{"formula": "Ca₂O₆Os", "sg": "P3̄", "xc": "r²SCAN+D3(BJ)", "volume per atom [A^3/atom]": 11.5}
{"formula": "Ru4GeSi", "sg": "P4/mmm", "case": "on the lattice of Pt4GeSi", "xc": "HSE", "average DOS within approximately ±0.2 eV of the Fermi level [states/eV per atom]": 1.020}
{"formula": "Al₂AsB₂P₃", "sg": "P3m1", "xc": "AM05", "volume per atom [A^3/atom]": 16.2}
{"formula": "Al₄HfV₂", "sg": "I4/mmm", "xc": "HSE", "lowest optical-branch frequency at the BZ center (negative for an imaginary mode) [1/cm]": 95.42}
{"formula": "AlCu₆Mo", "sg": "P4/mmm", "case": "on the lattice of MoNi6Al", "xc": "LDA", "calculated Eg [eV]": 0.00}
{"formula": "VWCN", "sg": "Pmn21", "xc": "GGA-PBEsol", "average DOS within approximately ±0.2 eV of the Fermi level [states/eV per atom]": 0.146, "modulus of rigidity (Hill average) [GPa]": 270.5, "polycrystalline Young's modulus (Hill) [GPa]": 654.9, "Poisson's ratio (Voigt–Reuss–Hill average)": 0.211, "speed of sound (longitudinal, polycrystalline) [km/s]": 8.004, "transverse elastic wave velocity in the polycrystal [km/s]": 4.846}
{"formula": "HgMgTe₄Zn₂", "sg": "P3m1", "case": "-3% biaxial strain in the (0001) plane", "xc": "GGA-PBEsol", "calculated lowest direct bandgap [eV]": 0.400}
{"formula": "MgPd₂Pt", "sg": "P4/mmm", "case": "-2% biaxial strain in the (001) plane", "xc": "HSE", "calculated Eg [eV]": 0.00}
{"formula": "ClNa₂ORb", "sg": "P4/mbm", "xc": "HSE", "calculated Eg [eV]": 2.47}
{"formula": "Mo₄TaW", "sg": "Cmmm", "xc": "LDA", "formation enthalpy [eV atom⁻¹]": -0.10}
{"formula": "BeCd₄Se₅", "sg": "R3m", "xc": "LDA+U", "calculated Eg [eV]": 0.53}
{"formula": "Mg₂O₄Ti", "sg": "C2/m", "experimental value": "Mg2O4Ti (alloy, Fd-3m): highest zone-centre phonon 728 cm⁻¹ (Raman spectroscopy)", "xc": "GGA-PBEsol", "remark": "without LO-TO splitting", "highest Γ-point phonon frequency [1/cm]": 728}
{"formula": "BiO2", "sg": "C2/c", "case": "-2.4% uniaxial strain along [100], other dimensions held", "xc": "GGA-PBEsol", "strain-induced change in total energy [meV per atom]": 5.048, "σ (uniaxial, tension positive) [GPa]": -4.947}
{"formula": "Ba2PbS3", "sg": "P-3m1", "xc": "PET-MAD-S 1.6 (machine-learned potential)", "bulk modulus [GPa]": 45}
{"formula": "LiO₆ScSn₂", "sg": "R3", "xc": "ωB97X", "calculated Eg [eV]": 9.32}
{"formula": "ε-Au₃In", "case": "at 9 GPa", "xc": "HSE", "remark": "without LO-TO splitting", "highest Γ-point phonon frequency [1/cm]": 172}
{"formula": "NbW₄Zr", "sg": "F4̄3m", "xc": "HISS", "calculated Eg [eV]": 0.00}
{"formula": "Ba₃O₉SnZr₂", "sg": "P3̄m1", "xc": "rigid-ion Morse (force field)", "volume per atom [A^3/atom]": 14.5}
{"formula": "B₃P₂Sb", "sg": "P3m1", "case": "-0.75% biaxial strain in the (0001) plane", "xc": "GGA-PBEsol", "strain-induced change in total energy [meV per atom]": 1.774, "mean in-plane stress (negative in compression) [GPa]": -2.782}
{"formula": "AgCuIn₂", "sg": "Amm2", "xc": "rev-vdW-DF2", "average DOS within approximately ±0.2 eV of the Fermi level [states/eV per atom]": 0.297}
{"formula": "C₅MoSi₃Ti", "sg": "P3m1", "xc": "LDA", "average DOS within approximately ±0.2 eV of the Fermi level [states/eV per atom]": 0.322}
{"formula": "Mo₅NbTa₂", "sg": "C2/m", "xc": "MACE-MPA-0 (machine-learned potential)", "lowest optical-branch frequency at the BZ center (negative for an imaginary mode) [1/cm]": 126.5}
{"formula": "CsKLi₂Te₂", "sg": "P3̄m1", "xc": "revPBE0+SOC", "calculated Eg [eV]": 3.91}
{"formula": "Al₆As₂PSb₃", "sg": "P3m1", "case": "+1.5% biaxial strain in the (0001) plane", "xc": "r²SCAN", "remark": "without LO-TO splitting", "highest Γ-point phonon frequency [1/cm]": 423}
{"formula": "ScCo2Zr", "sg": "Fm-3m", "xc": "PBEsol+DMFT", "largest paramagnetic-state d-shell local moment at long times [Bohr magnetons]": 0.356, "maximum equal-time d-shell moment [Bohr magnetons]": 1.451, "m*/m_band": 1.601}
{"formula": "Ir₃LaPt₂", "sg": "P6/mmm", "xc": "GGA-PBEsol", "formation enthalpy [eV atom⁻¹]": -0.46}
{"formula": "Ag₂FeInO₄", "sg": "C2/m", "xc": "LDA", "maximum spin magnetic moment on a single atom [Bohr magnetons]": 3.630}
{"formula": "Li₃Sr", "sg": "Pm3̄m", "xc": "SCAN", "remark": "doubtful: it includes the strain energy of another functional's geometry", "mixing energy relative to Sr and Li in the Fm3̄m structure [meV per atom]": 94.26}
{"formula": "AlInN₄Sc₂", "sg": "R3̄m", "case": "+1% uniaxial strain along [0001]", "xc": "GGA-PBEsol", "average Poisson strain [%]": -0.182}
{"formula": "AlB₈Cd₂Ta", "sg": "P6/mmm", "case": "on the lattice of Mg2TaAlB8", "xc": "MS0", "average DOS within approximately ±0.4 eV of the Fermi level [states/eV per atom]": 0.155}
{"formula": "Al₂GaIn₃N₆", "sg": "C2/m", "xc": "GGA-PBEsol", "remark": "doubtful", "me* [m0]": 0.30}
{"formula": "P", "sg": "R-3m", "case": "at 2 GPa", "xc": "rVV10", "lowest optical-branch frequency at the BZ center (negative for an imaginary mode) [1/cm]": 42.02}